{"formula": "LuSbO4", "sg": "P4/nbm", "xc": "r2SCAN+rVV10", "heat of formation [eV per atom]": -2.7}
{"formula": "YZr2Ni9", "sg": "R-3m", "xc": "HSE", "heat of formation [eV per atom]": -0.3}
{"formula": "SrCa2Au3", "sg": "P4/mmm", "xc": "MS-B86bl", "remark": "doubtful: it includes the strain energy of another functional's geometry", "heat of formation [eV per atom]": -0.7}
{"formula": "CoTi5", "sg": "P6_3/mmc, #194", "xc": "BEEF-vdW", "remark": "doubtful: it includes the strain energy of another functional's geometry", "heat of formation [eV per atom]": -0.1}
{"formula": "RuCo2Ni2Al5", "sg": "P4mm", "xc": "MACE-MPA-0 (machine-learned potential)", "heat of formation [eV per atom]": -0.6}
{"formula": "Re2Mo3S10", "sg": "Cm, #8", "case": "2D sheet, 1L", "xc": "r²SCAN", "remark": "doubtful: it includes the strain energy of another functional's geometry", "heat of formation [eV per atom]": -0.7}
{"formula": "BiCs4SbO5", "sg": "Cm, #8", "xc": "r²SCAN", "heat of formation [eV per atom]": -1.6}
{"formula": "Cu4AlTa", "sg": "F-43m, #216", "xc": "AM05", "remark": "doubtful: it includes the strain energy of another functional's geometry", "heat of formation [eV per atom]": 0.0}
{"formula": "BiSc2SbTe6", "sg": "Pm, #6", "case": "2D sheet, 1L", "xc": "r2SCAN+D3(BJ)", "heat of formation [eV per atom]": -0.7}
{"formula": "Nb2Hf3C3N2", "sg": "I4/mmm, #139", "xc": "r2SCAN+SOC", "remark": "doubtful: it includes the strain energy of another functional's geometry", "heat of formation [eV per atom]": -1.3}
{"formula": "MoWTaSe6", "sg": "Cm, #8", "xc": "r2SCAN-L", "remark": "doubtful: it includes the strain energy of another functional's geometry", "heat of formation [eV per atom]": -0.7}
{"formula": "Lu5SbTeO12", "sg": "P1, #1", "xc": "SOGGA11", "remark": "doubtful: it includes the strain energy of another functional's geometry", "heat of formation [eV per atom]": -2.3}
{"formula": "LaBS3", "sg": "P2_1/m, #11", "xc": "LAK", "remark": "doubtful: it includes the strain energy of another functional's geometry", "heat of formation [eV per atom]": -1.6}
{"formula": "InSb5Te9", "sg": "P31m", "xc": "rev-vdW-DF2", "heat of formation [eV per atom]": -0.1}
{"formula": "HgAu2Li2Hf", "sg": "Cm, #8", "xc": "GGA-PBEsol", "heat of formation [eV per atom]": -0.3}
{"formula": "CaMg2Hf9N3", "sg": "P-3m1", "xc": "SevenNet-0 (machine-learned potential)", "heat of formation [eV per atom]": -0.7}
{"formula": "HgMg2S3", "sg": "Fdd2, #43", "xc": "GGA-PBEsol", "heat of formation [eV per atom]": -1.0}
{"formula": "HgAg2GeS3Se", "sg": "Cm, #8", "xc": "PET-OMat-S (machine-learned potential)", "heat of formation [eV per atom]": -0.2}
{"formula": "PdCoP", "sg": "P4/nmm, #129", "xc": "r2SCAN+rVV10", "heat of formation [eV per atom]": -0.6}
{"formula": "VMo2", "sg": "I4/mmm", "xc": "r²SCAN", "heat of formation [eV per atom]": -0.1}
{"formula": "Zr3TeSe2", "sg": "R32", "xc": "PET-OMAD-S (machine-learned potential)", "heat of formation [eV per atom]": -1.3}
{"formula": "CuY2Ca", "sg": "P4/mmm, #123", "xc": "OFR2", "remark": "doubtful: it includes the strain energy of another functional's geometry", "heat of formation [eV per atom]": 0.0}
{"formula": "Zn2TlCsSb2", "sg": "P-3m1, #164", "xc": "GGA-PBEsol", "heat of formation [eV per atom]": -0.2}
{"formula": "MgZrCo2", "sg": "Fm-3m", "xc": "PET-OMat-S (machine-learned potential)", "heat of formation [eV per atom]": -0.2}
{"formula": "Al3WMo2O12", "sg": "C2/m, #12", "xc": "GGA-PBEsol", "heat of formation [eV per atom]": -2.5}
{"formula": "RuFe5Ti3Si2Ge", "sg": "Cm, #8", "xc": "WC", "remark": "doubtful: it includes the strain energy of another functional's geometry", "heat of formation [eV per atom]": -0.7}
{"formula": "Al2B4AsP3Sb2", "sg": "Cm, #8", "xc": "GGA-PBEsol", "heat of formation [eV per atom]": 0.0}
{"formula": "cubic K2SiF6", "sg": "Fm-3m", "observed": "formation enthalpy = -2956 kJ/mol (298.15 K, National Bureau of Standards evaluated thermochemical data)", "xc": "SevenNet-l3i5 (machine-learned potential)", "heat of formation [eV per atom]": -3.2}
{"formula": "Sn3Cl8", "sg": "P2_1/c, #14", "xc": "rVV10", "heat of formation [eV per atom]": -1.2}
{"formula": "YScGe4", "sg": "P2/c", "xc": "HSE", "heat of formation [eV per atom]": -0.4}
{"formula": "La2Ag2SiSn", "sg": "P3m1, #156", "xc": "PET-OMAD-S (machine-learned potential)", "heat of formation [eV per atom]": -0.6}
{"formula": "AgTa8", "sg": "I4/mmm, #139", "xc": "HSE", "remark": "doubtful: it includes the strain energy of another functional's geometry", "heat of formation [eV per atom]": 0.1}